First-principles data

Formula  Symmetry  System  Theory  Remark  Result  experiment
alpha-quartz SiO2  P3121  uniaxial strain ∥ [0001]: +1%  non-SCC DFTB (tight binding)  -  strain energy per atom 0.274 meV atom⁻¹; axial stress under uniaxial loading (tensile positive) 0.695 GPa  -
monoclinic InGaSb2 (indium gallium antimonide)  Cm  Cm ordering, 39% unlike pairs  LDA  -  E_f -0.1 eV/atom  -
trigonal Te  P3121  +0.8% biaxial strain in the (0001) plane  PBE+D3  doubtful: the gap is so narrow that the bands may be crossed or inverted  calculated minimum direct energy gap 0.164 eV  unstrained Te (P3221): band gap 0.33 eV
orthorhombic intermetallic PdPt2Ni2  Imm2  -  r2SCAN+rVV10  -  magnetic moment 0.6 μB/atom  -
TaSn3Se8  P2/m  +0.5% biaxial strain in the (010) plane  r2SCAN+D3(BJ)  -  lattice constant a 6.219 Å; lattice parameter b 3.721 Å; lattice parameter c 13.50 Å; theoretical density 6.214 g cm⁻³; average nearest-neighbor distance ⟨dNN⟩ 2.651 Å; shortest Sn–neighbor distance in the first coordination shell 2.687 Å  -
Ga3AlN4  P-43m  +1% biaxial strain in the (001) plane  PBEsol  -  lowest ω_opt(Γ) (< 0 if imaginary) 188.6 cm-1; average high-frequency dielectric constant 5.558; directionally averaged long-wavelength refractive index 2.358; double refraction (ne − no) -0.004  -
Ba3Sc2S6  I4/mmm  -  PET-OMAD-S (machine-learned potential)  -  elastic constant C44 17.51 GPa  -
rhombohedral Cu2SnMoSe6 (copper tin molybdenum selenide)  R3  -  PBE  -  E_f -0.2 eV/atom  -